{"formula": "O3PdRa", "sg": "P63mc", "case": "V_O^0 defect, 30-atom cell", "xc": "HISS", "computed widest band gap in the vicinity of the Fermi level [eV]": 1.767, "computed energy gap between occupied and unoccupied states [eV]": 1.767}
{"formula": "As2CuIn3Te2", "sg": "P-4m2", "case": "Mn_Cu defect, 1 in 4", "xc": "HISS", "remark": "doubtful: the moment doesn't fit the electron count, so bands are partly filled on this k-mesh", "computed widest band gap in the vicinity of the Fermi level [eV]": 0.800, "computed energy gap between occupied and unoccupied states [eV]": 0.000, "net μ_spin per cell [μ_B]": 4.75, "largest local spin magnetic moment μ_spin [μ_B]": 4.653}
{"formula": "ordered Ga0.625Al0.375P0.25As0.75", "sg": "Pm", "xc": "HSE06", "computed widest band gap in the vicinity of the Fermi level [eV]": 1.940, "computed energy gap between occupied and unoccupied states [eV]": 1.940}
{"formula": "AlMg4O8Ta", "sg": "F-43m", "case": "Mo_Ta defect, 1 in 4", "xc": "HSE06", "computed widest band gap in the vicinity of the Fermi level [eV]": 2.184, "computed energy gap between occupied and unoccupied states [eV]": 1.878, "net μ_spin per cell [μ_B]": 1, "largest local spin magnetic moment μ_spin [μ_B]": 0.800}
{"formula": "AsSSe", "sg": "P1", "case": "V_As^0 defect (site 2 of 2), 36-atom cell", "xc": "LDA", "computed widest band gap in the vicinity of the Fermi level [eV]": 0.878, "computed energy gap between occupied and unoccupied states [eV]": 0.000}
{"formula": "CaSnO3", "sg": "R-3", "xc": "DD-r2SCANH", "computed widest band gap in the vicinity of the Fermi level [eV]": 6.167, "computed energy gap between occupied and unoccupied states [eV]": 6.167, "observed": "band gap = 4.4 eV (powder, optical absorption)"}
{"formula": "ordered PbS0.5Se0.125Te0.375", "sg": "P-1", "xc": "HSE06", "computed widest band gap in the vicinity of the Fermi level [eV]": 0.970, "computed energy gap between occupied and unoccupied states [eV]": 0.970}
{"formula": "ClN3Pb", "sg": "P21/m", "case": "V_N^0 defect (site 1 of 3), 40-atom cell", "xc": "r2SCAN+rVV10", "computed widest band gap in the vicinity of the Fermi level [eV]": 2.481, "computed energy gap between occupied and unoccupied states [eV]": 0.397}
{"formula": "delafossite CuGaO2", "sg": "R-3m", "case": "Pd_Cu defect, 7.69% Pd", "xc": "HSE06", "remark": "doubtful", "computed widest band gap in the vicinity of the Fermi level [eV]": 1.303, "observed": "undoped CuGaO2 (R-3m): band gap = 2.55 eV (powder, optical absorption)"}
{"formula": "Ba2CuLiP2", "sg": "P-6m2", "xc": "HSE06", "computed widest band gap in the vicinity of the Fermi level [eV]": 1.025, "computed energy gap between occupied and unoccupied states [eV]": 1.025}
{"formula": "ordered Sc0.5In0.5N", "sg": "P1", "case": "Sc_i^0 defect, 24-atom cell", "xc": "HSE06", "computed widest band gap in the vicinity of the Fermi level [eV]": 1.904, "computed energy gap between occupied and unoccupied states [eV]": 0.000}
{"formula": "ordered Sn0.5Ge0.5O2", "sg": "Cmmm", "case": "B_Ge defect, 1 in 8", "xc": "HSE06", "computed widest band gap in the vicinity of the Fermi level [eV]": 1.619, "computed energy gap between occupied and unoccupied states [eV]": 1.266, "net μ_spin per cell [μ_B]": 1, "largest local spin magnetic moment μ_spin [μ_B]": 0.404}
{"formula": "ordered Ga0.125Al0.875P0.5As0.5", "sg": "P1", "xc": "HSE06", "computed widest band gap in the vicinity of the Fermi level [eV]": 2.047, "computed energy gap between occupied and unoccupied states [eV]": 2.047}
{"formula": "CaO3Si-walstromite", "case": "Ta_Ca defect (site 2 of 3), 1 in 6", "xc": "SCAN0", "computed widest band gap in the vicinity of the Fermi level [eV]": 4.355, "computed energy gap between occupied and unoccupied states [eV]": 2.374, "net μ_spin per cell [μ_B]": 3, "largest local spin magnetic moment μ_spin [μ_B]": 1.860}
{"formula": "KPtRbTe2", "sg": "Imm2", "case": "Cs_Rb defect, 1 in 8", "xc": "PBEsol", "computed widest band gap in the vicinity of the Fermi level [eV]": 0.816, "computed energy gap between occupied and unoccupied states [eV]": 0.816}
{"formula": "CoNbO6Sr2", "sg": "Fm-3m", "case": "Sn_Co defect, 1 in 4", "xc": "HSE06", "remark": "doubtful: the run may have ended in a false, metastable or unconverged electronic or spin state", "computed widest band gap in the vicinity of the Fermi level [eV]": 2.319, "computed energy gap between occupied and unoccupied states [eV]": 0.000, "net μ_spin per cell [μ_B]": 7, "largest local spin magnetic moment μ_spin [μ_B]": 2.401}
{"formula": "chalcopyrite MgSb2Sn", "case": "In_Sn defect, 1 in 10", "xc": "HSE06", "remark": "doubtful: the k-mesh, or the interpolation on it, may be too coarse", "computed widest band gap in the vicinity of the Fermi level [eV]": 0.975}
{"formula": "Hf2S4Se2Zr", "case": "V_Se^0 defect (next to 1 Hf and 2 Zr) in a sheet, 27-atom cell", "xc": "HSE06", "computed widest band gap in the vicinity of the Fermi level [eV]": 1.449, "largest local spin magnetic moment μ_spin [μ_B]": 0.462}
{"formula": "orthorhombic HfO3Sr", "sg": "Pnma", "case": "Ti_Sr defect, 1 in 8", "xc": "GW (G0W0@HSE06)", "remark": "doubtful", "computed widest band gap in the vicinity of the Fermi level [eV]": 3.018, "observed": "HfO3Sr (Pnma): band gap = 6.1 eV (film, spectroscopic ellipsometry)"}
{"formula": "As4Ca3P2Sr3", "sg": "P-62m", "case": "V_P^0 defect, 36-atom cell", "xc": "TASK", "computed widest band gap in the vicinity of the Fermi level [eV]": 0.564, "computed energy gap between occupied and unoccupied states [eV]": 0.564}
{"formula": "GeHgK2Se4", "sg": "I-42m", "xc": "r²SCAN", "computed widest band gap in the vicinity of the Fermi level [eV]": 1.841, "computed energy gap between occupied and unoccupied states [eV]": 1.841}
{"formula": "ordered Ga0.375Al0.625P0.5As0.5", "sg": "R3m", "case": "V_P^0 defect (site 3 of 4), 48-atom cell", "xc": "B3LYP", "computed widest band gap in the vicinity of the Fermi level [eV]": 0.319, "computed energy gap between occupied and unoccupied states [eV]": 0.000}
{"formula": "BiGa2O8Sb", "sg": "Cmmm", "case": "V_Ga^0 defect, 48-atom cell", "xc": "HSE06", "remark": "doubtful", "computed widest band gap in the vicinity of the Fermi level [eV]": 0.991}
{"formula": "Al2GaIn3Sb6", "sg": "Pmm2", "xc": "HSE06", "computed widest band gap in the vicinity of the Fermi level [eV]": 0.867, "computed energy gap between occupied and unoccupied states [eV]": 0.867}